r2SCAN gives GaLiO6Si2 in #9 a formation energy of -2.65 eV/atom.

r2SCAN gives Hg4CdS5 in C2 a formation energy of -0.33 eV/atom.

r2SCAN predicts that KB2F7 in P21/c has a formation energy of -3.14 eV/atom.

PBE predicts that B2NiO4 in #15 has a formation energy of -1.85 eV/atom.

r2SCAN predicts that ε-H2Ti has a formation energy of -0.54 eV/atom. In experiments on it, the formation enthalpy is -144 kJ/mol, or -0.499 eV per atom (the most negative of five values that differ by 15%).

r2SCAN predicts that gallium titanium fluoride (GaTiF6) in #148 has a formation energy of -3.27 eV/atom.

PBE gives hexagonal B2Ta (ISPIN = 1) a formation energy of -0.65 eV/atom. As measured, B2Ta (hexagonal, P6/mmm) has a formation enthalpy of -52 kcal/mol, or -0.752 eV/atom.

r2SCAN gives Ba4Mn2O12SiTi in #166 a formation energy of -2.94 eV/atom.

PBE gives yttrium gold telluride (Y7Au2Te2) in #44 a formation energy of -0.87 eV/atom.

r2SCAN gives LaMnNi2 in Fm-3m a formation energy of 0.01 eV/atom.

PBE predicts that zirconium tantalum osmium silicide (ZrTa2Os3Si3) in #46 has a formation energy of -0.66 eV/atom.

r2SCAN gives Na2AgPO4 in I-42m a formation energy of -1.97 eV/atom.

r2SCAN gives barium beryllium tungsten oxide (Ba2BeWO6) in #225 a formation energy of -2.75 eV/atom.

r2SCAN predicts that lithium lutetium oxide (Li3LuO3) in #167 has a formation energy of -2.56 eV/atom.

r2SCAN predicts that ordered Ta0.5Nb0.5C in #227 has a formation energy of -0.67 eV/atom.

r2SCAN+rVV10 predicts that strontium lanthanum iodide (Sr3La2I12) in #175 has a formation energy of -1.75 eV/atom.

r2SCAN predicts that calcium iridium silicide (CaIrSi3) in #107 has a formation energy of -0.67 eV/atom.

r2SCAN predicts that LaRhSn2 in Cmcm has a formation energy of -0.84 eV/atom.

HSE06 gives pyrochlore Hf2Lu2O7 a formation energy of -3.59 eV/atom.

r2SCAN predicts that Ca2NBr in R-3m has a formation energy of -1.64 eV/atom.

HSEsol gives GeLi2Se4Zn in #7 a formation energy of -0.90 eV/atom.

PBE gives NaO2Sb in #14 a formation energy of -1.49 eV/atom.

HSE06 predicts that lanthanum lutetium aluminum oxide (La2LuAlO6) in #12 has a formation energy of -3.46 eV/atom.

r2SCAN+U+rVV10 predicts that H6MgO6V in #146 has a formation energy of -1.65 eV/atom.

r2SCAN+rVV10 gives copper iron sulfide (CuFe4S4) in #59 a formation energy of -0.40 eV/atom.

r2SCAN gives intermetallic LaCo in #166 a formation energy of -0.03 eV/atom.

r2SCAN gives B2SnTeTi4 in #187 (ISPIN = 1) a formation energy of -0.60 eV/atom.

r2SCAN predicts that lithium lead oxide (Li2PbO2) in #31 has a formation energy of -1.65 eV/atom.

r2SCAN+rVV10 gives HgReCl6 in R3 a formation energy of -0.90 eV/atom.

r2SCAN predicts that RbPaS3 in I4/mcm has a formation energy of -1.82 eV/atom.

r2SCAN predicts that vanadium fluoride (VF3) in #191 has a formation energy of -3.26 eV/atom. Measurements on VF3 (R-3c) find a formation enthalpy of -1297 kJ/mol (298.15 K).

r2SCAN predicts that NaTl2In in Fm-3m has a formation energy of -0.12 eV/atom.